DFT-PBEsol gives RuAl [P2_13] (with the lattice vectors of PtAl) a calculated band gap of 0.00 eV. When unstrained RuAl (Pm-3m) is measured, the band gap is 0 eV (metallic, no gap).

DFT (LDA) predicts that BNO4 [I-4] has an average electron effective mass of 1.38 m₀.

DFT-PBEsol gives Al3N2P [P3m1] a ρλ figure of merit for basal-plane transport of 27.45 10⁻¹⁶ Ω m², a ρ0λ along c of 49.42 10⁻¹⁶ Ω m², a Poisson's ratio from the Hill-averaged bulk and shear moduli of 0.313, an empirical-model Hv of 8.266 GPa, a longitudinal acoustic velocity (polycrystalline average) of 8.277 km s⁻¹ and a polycrystalline shear wave velocity of 4.316 km s⁻¹.

DFT-r2SCAN predicts that epsilon-TiH2 [I4/mmm] (at 5 GPa) has a ρλ figure of merit for basal-plane transport of 16.43 10⁻¹⁶ Ω m² and a ρ0λ along c of 14.79 10⁻¹⁶ Ω m².

GW (G0W0 from PBEsol) predicts that GaAlSb2 [P-4m2] (at p = 6 GPa) has a calculated band gap of 1.12 eV.

GW (G0W0 from PBE) gives rock-salt BaTe [Fm-3m] (+1.5% strain applied along the [110] axis) a calculated smallest valence-to-conduction band gap at the same k-point of 2.882 eV.

DFT-r2SCAN predicts that hcp Zn has a bulk modulus B of 81 GPa. As measured, it has a bulk modulus of 68.3 GPa (single crystal, 295 K).

DFT-PBE predicts that B2 ZrRu [Pm-3m] (ε_biax = +3% in the (001) plane, all other strains zero) has a calculated band gap of 0.00 eV.

DFT-PBEsol gives AlBP2 [R3m] (-2% strain applied along the [11-20] axis) (remark: without LO-TO splitting) a highest Γ-point phonon frequency of 707 cm-1.

mBJ gives ZrOS [P213] a hole effective mass (harmonic mean over directions) of 0.737 m₀.

PET-OMAD-S (machine-learned potential) predicts that Cu2As [P4/nmm] has a bulk modulus B of 116 GPa.

DFT-PBEsol predicts that Mg2Si [Fm-3m] has a cell volume per atom of 21.1 Å³/atom. Measurements on Mg2Si (Fm-3m) find a volume of 21.22 Å³/atom (diffraction).

DFT-PBEsol predicts that ZrNbC2 [P-3m1] has a cell volume per atom of 12.5 Å³/atom.

DFT-r2SCAN predicts that rock-salt MgS [Fm-3m] has a calculated band gap of 3.45 eV.

CHGNet 0.3.0 (machine-learned potential) gives 3C-SiC (+1.5% strain applied along the [111] axis) a cell volume per atom of 10.5 Å³/atom. In the lab, unstrained SiC (F-43m) shows a volume of 10.35 Å³/atom (diffraction).

DFT-PBEsol gives HfRuPdSi2 [I-4m2] a ρ(300 K) of 22.1 uOhm cm.

DFT-PBE predicts that AuCuGe2 [P-3m1] has a N(E) within ~0.2 eV of EF of 0.356 states/eV per atom and an average band velocity magnitude at EF of 9.924 10⁵ m/s.

DFT-PBEsol predicts that fluorite-type SrF2 (at p = 10 GPa) (remark: without LO-TO splitting) has a highest Γ-point phonon frequency of 338 cm-1. Experimentally, SrF2 (fluorite, Fm-3m) at ambient pressure has a highest zone-centre phonon of 383 cm⁻¹ (300 K).

PET-OMAD-S (machine-learned potential) predicts that TiCu2Al [Fm-3m] (at p = 4 GPa) has a bulk modulus B of 150 GPa.

DFT-PBEsol gives Ni3PdIn2 [P-6m2] a lowest optical phonon frequency at Γ (imaginary shown as negative) of 11.06 cm-1, a phonon-induced electrical resistivity parallel to the basal plane at 300 K of 45.35 uOhm cm, a ρc (phonon-limited, 300 K) of 64.36 uOhm cm, an electron-phonon coupling parameter of 0.554 and an electron mean free path (EMFP) at 300 K of 2.842 nm.

DFT-r2SCAN predicts that ScAlN2 [P4/nmm] has an enthalpy of formation of -1.75 eV/atom.

r2SCAN+rVV10 predicts that ScInYN3 [P3m1] has a calculated smallest valence-to-conduction band gap at the same k-point of 2.430 eV.

PET-OMAD-S (machine-learned potential) gives Al3SbAs2 [I-4m2] an enthalpy of formation of -0.30 eV/atom.

DFT-PBEsol predicts that WVC2 [P-3m1] has a bulk modulus B of 346 GPa.

DFT-PBE predicts that NaSbF6 [Fm-3m] (at p = 2.5 GPa) has a calculated smallest valence-to-conduction band gap at the same k-point of 5.409 eV.

PET-OMAD-S (machine-learned potential) predicts that Au2AgIn [P3m1] has an elastic stiffness constant C44 of 31.83 GPa, a Poisson's ratio from the Hill-averaged bulk and shear moduli of 0.400, a longitudinal acoustic velocity (polycrystalline average) of 3.156 km s⁻¹, a polycrystalline shear wave velocity of 1.287 km s⁻¹ and a ΘD (elastic) of 164.9 K.

PBEsol on HSE06 bands + spin-orbit coupling predicts that zinc-blende GaP [F-43m] (at p = 1.5 GPa) has an isotropic average of the electron mobility at T = 300 K of 287.7 cm² V⁻¹ s⁻¹ and an orientation-averaged mobility of holes at 300 K of 256.3 cm² V⁻¹ s⁻¹. In the lab, GaP (sphalerite, F-43m) at ambient pressure shows a hole mobility of 150 cm²/(V s) (293 K). In the lab, GaP (zincblende, F-43m) at ambient pressure shows an electron mobility of 160 cm²/(V s) (300 K, drift mobility).

DFT-PBEsol predicts that rock-salt RbBr [Fm-3m] has a GH of 6.93 GPa, a Young's modulus (Voigt–Reuss–Hill average) of 17.84 GPa, an elastic stiffness constant C11 of 33.65 GPa, an elastic stiffness constant C12 of 4.10 GPa, an elastic stiffness constant C44 of 3.95 GPa and a maximum zone-centre vibrational frequency of the computational cell of 90.18 cm-1. In the lab, it shows a shear modulus of 6.46 GPa (rock salt, single crystal, 300 K, Hill average of measured single-crystal constants, ultrasonic pulse), a Young's modulus of 16.71 GPa (NaCl structure, polycrystal, 298 K, Voigt-Reuss-Hill average of single-crystal constants, from single-crystal elastic constants), a C11 of 31.7 GPa (single crystal, 298 K, adiabatic), a C12 of 5 GPa (cubic, single crystal, 300 K) and a C44 of 3.8 GPa (295 K).

DFT-HSE06 predicts that B3 BeSe (at p = 5 GPa) has a calculated smallest valence-to-conduction band gap at the same k-point of 6.007 eV. When BeSe (zincblende, F-43m) at ambient pressure is measured, the smallest direct gap is 5.5 eV (direct gap at zone centre).

DFT-r2SCAN gives MgCd3Te4 [P-43m] a cell volume per atom of 34.9 Å³/atom.

DFT (LDA) predicts that alpha-Pt2Si has a ρλ figure of merit for basal-plane transport of 16.78 10⁻¹⁶ Ω m² and a ρ0λ along c of 6.208 10⁻¹⁶ Ω m².

rev-vdW-DF2 predicts that SrAg2Si2 [I4/mmm] has a N(E) within ~0.2 eV of EF of 0.286 states/eV per atom.